First-principles data

compound; symmetry; case; experiment; functional; remark; result
Rb(H2SeO3)(HSeO3); P212121; -; volume 13.74 Å³/atom (diffraction); BLYP; -; average volume per atom 16.4 A^3/atom
SbF3; Ama2; -; a = 7.26, b = 7.46, c = 4.95 Å (diffraction, on the paper's own axes); r2SCAN; -; "lattice constant a 7.207 Å; b-axis lattice constant 7.433 Å; lattice parameter c 4.912 Å"
tetragonal dimanganese antimonide; -; -; volume 18.17 Å³/atom (diffraction); HSE06; -; average volume per atom 20.3 A^3/atom
InI; Cmcm; -; static permittivity 25.7; HSE06; -; static k value 40.8
otavite (cadmium carbonate); -; using the r²SCAN-relaxed structure; bulk modulus 97 GPa; RPA; "Reuss's bound; only a stand-in for this quantity"; incompressibility 104 GPa
seligmannite (PbCuAsS3); -; using the r²SCAN-relaxed structure; -; r2SCAN with independent particles and HSE06's gap; at long wavelengths; "refractive index 2.81; optical birefringence 0.0399"
rock-salt rubidium bromide; -; -; longitudinal speed of sound 2.58 km/s (298 K), transverse speed of sound 1.4 km/s (at 298 K), Debye temperature 134 K (NaCl type, calorimetric); MS2; -; "longitudinal sound velocity 2.64 km/s; shear wave velocity 1.45 km/s; Θ_D 134 K"
barium zinc fluoride; Cmc2_1, no. 36; -; -; SCAN; -; enthalpy of formation -3.41 eV atom⁻¹
LaV2Al20; Fd-3m, no. 227; -; volume 16.99 Å³/atom (293 K, diffraction); HSE06+D3; -; average volume per atom 15.8 A^3/atom
monoclinic CaSi2O5; -; using the r²SCAN-relaxed structure; bulk modulus 178.2 GPa (titanite A2/a, isothermal, A2/a phase stable above about 0.2 GPa, K' fixed at 4, high-pressure X-ray diffraction); RPA; "Reuss's bound; only a stand-in for this quantity"; incompressibility 174 GPa
spinel cadmium indate; -; using the r²SCAN-relaxed structure; -; r2SCANh; -; calculated bandgap 2.35 eV
KSbSe2; P-1, no. 2; -; -; B3LYP; -; calculated minimum direct energy gap 2.38 eV
ThMn12-type titanium beryllide; -; -; -; RPBE; -; magnetic moment 0.00 Bohr magnetons per atom
Ba2CuTeO6; C2/m; -; -; r2SCAN0; in its own antiferromagnetic order; magnetic moment 0.00 Bohr magnetons per atom
wurtzite gallium(III) nitride; P6_3mc, no. 186; -; bulk modulus 210 GPa (wurtzite, 300 K, adiabatic, from the measured elastic constants); vdW-DF2; -; incompressibility 145 GPa
CCoTS; I-42m, no. 121; -; -; vdW-DF2; -; enthalpy of formation -0.43 eV atom⁻¹
EuTiO3; Pm-3m; -; -; r2SCAN; -; site-resolved spin magnetic moment of Eu 6.66 Bohr magnetons
sanbornite (barium disilicate); -; -; refractive index 1.617 (sanbornite (β, orthorhombic), at 589 nm, single value for biaxial crystal); PBE; of the electrons alone, at long wavelengths; "refractive index 1.65; optical birefringence 0.0303"
ZnTa2O6; P42/mnm; -; -; PBEsol; of the electrons alone, at long wavelengths; "refractive index 2.38; optical birefringence 0.0793"
strontium thiogallate; Fddd, no. 70; -; -; HSE06; -; average volume per atom 23.8 A^3/atom
D03-ordered triiron aluminide; -; -; a = 5.792 Å (BiF3 type (D03)); HSE06+D3; -; lattice constant a 5.807 Å
Heusler Ni2HfAl; Fm-3m, no. 225; -; -; PET-OMATPES (a learned potential that was trained on r2SCAN), at its own relaxed structure and not DFT's; -; average volume per atom 13.7 A^3/atom
cerium sesquioxide; P-3m1, no. 164; -; a = 3.9, c = 6.05 Å (D5_2 type); r2SCAN; -; "lattice constant a 3.872 Å; lattice parameter c 6.066 Å"
hexagonal La2O3; P-3m1; -; bulk modulus 113 GPa (powder, high-pressure equation of state); SCAN, Reuss's bound, as under hydrostatic pressure; -; incompressibility 117 GPa
orthorhombic LaGaO3; Pnma; -; -; r2SCANh; -; enthalpy of formation -3.00 eV atom⁻¹
cubic Laves phase LuFe2; -; -; ordered moment 1.69 μB (polycrystal, for Fe, 4.2 K, 57Fe spin-echo NMR); r2SCAN; -; "site-resolved spin magnetic moment of Lu 0.47 Bohr magnetons; site-resolved spin magnetic moment of Fe 2.51 Bohr magnetons"
trigonal lithium hexafluorozirconate; -; -; a = 4.98, c = 4.66 Å (diffraction); PBE0; -; "lattice constant a 4.989 Å; lattice parameter c 4.659 Å"
rhombohedral Bi2Se3; R-3m; -; bulk modulus 53 GPa (rhombohedral tetradymite, 300 K, high-pressure powder XRD); OFR2, Reuss's bound, as under hydrostatic pressure; -; incompressibility 26 GPa
C15 CaAl2; -; -; volume 21.49 Å³/atom (diffraction); rVV10; -; average volume per atom 21.1 A^3/atom
LuAg2; I4/mmm, no. 139; -; a = 3.628, c = 9.113 Å (MoSi2 type); LAK; -; "lattice constant a 3.713 Å; lattice parameter c 9.420 Å"
CrP4; C2/c; -; a = 5.191, b = 10.76, c = 5.771 Å (on the paper's own axes); revPBE; -; "lattice constant a 5.221 Å; b-axis lattice constant 10.804 Å; lattice parameter c 5.760 Å; angle β between lattice vectors a and c 110.51 degrees"
AlTi4N3; P6_3/mmc, no. 194; -; highest zone-centre phonon 596 cm⁻¹ (highest Raman-active mode, E1g, Raman spectroscopy); optB88-vdW; without LO-TO splitting; highest-frequency Γ mode without LO–TO splitting 602 cm⁻¹